Computed values

a (11-20)-oriented TiSiC2 surface (space group P3m1) (d_slab = 4.9 Å) was studied in HSEsol, where its ionization energy equals 4.7 eV.
A film with its surfaces parallel to the (10-10) planes of AuCuSn2 (≈8-Å-thick layer) was studied in PW91, where its computed band gap equals 0.0 eV.
lithium aluminum selenide (space group I-42d) was studied in PET-OMAD-S (machine-learned potential), where its formation energy equals -1.1 eV/atom.
Within PBE, Ta2VOs (space group Fm-3m) is found to have a density of states within about 0.4 eV of the Fermi level of 0.670 states/eV per atom.
Y3Al2 (space group P4_2/mnm) was studied in PBE, where its volume equals 26 Å³/atom.
Within PBEsol, the (100) surface of SrBiO2Cl (space group Cmcm) (5.7 Å film) is found to have a computed band gap of 2.3 eV. Measurements on bulk SrBiO2Cl (Cmcm) find a band gap of 3.5 eV (powder).
A 2D sheet of WMoSe4 (space group Pmma) (number of layers: 1) was studied in r²SCAN+rVV10, where its hole mass (harmonic mean over directions) equals 0.506 m_e.
Cr2CN (space group P-3m1) was studied in MACE-MPA-0 (machine-learned potential), where its formation energy equals -0.3 eV/atom.
Sn5Si4C3 (space group Cm) was studied in LDA (remark: doubtful: it includes the strain energy of another functional's geometry), where its formation energy equals 0.5 eV/atom.
Br substituting for Te (next to 6 Ge) in Ge2SbGaTe5 (space group P3m1) (dopant: Br, 20%) was studied in LDA (remark: doubtful: the average over energy may be far from the value at the Fermi level itself, and can even change the other way), where its density of states within about 0.4 eV of the Fermi level equals 0.239 states/eV per atom.
Within HSE06, a (001)-oriented cesium triiodide surface (space group Pnma) (d_slab = 5.2 Å) is found to have a computed band gap of 3.0 eV. Measurements on bulk CsI3 (Pnma) find a band gap of 1.79 eV (single crystal).
Within r²SCAN+SOC, a (001)-oriented scheelite-type lead tungstate surface (d_slab = 12.3 Å) is found to have an electron affinity of 4.2 eV.
Within SevenNet-0 (machine-learned potential), Ba2RuSnO6 (space group Fm-3m) is found to have a volume of 14 Å³/atom.
Within PBE, a (0001)-oriented omega-phase zirconium surface (d_slab = 5.2 Å) is found to have a work function of 3.7 eV. When Zr (P63/mmc) is measured, the work function is 4.05 eV (thermionic).
a (11-20)-oriented In2CS surface (space group P3m1) (d_slab = 7.6 Å) was studied in PBEsol, where its surface energy equals 0.8 J/m2.
rock-salt NaCl (space group Fm-3m) was studied in LDA, where its computed widest gap near the Fermi level equals 4.572 eV and its computed gap between filled and empty levels equals 4.572 eV. In the lab, it shows a band gap of 8.75 eV.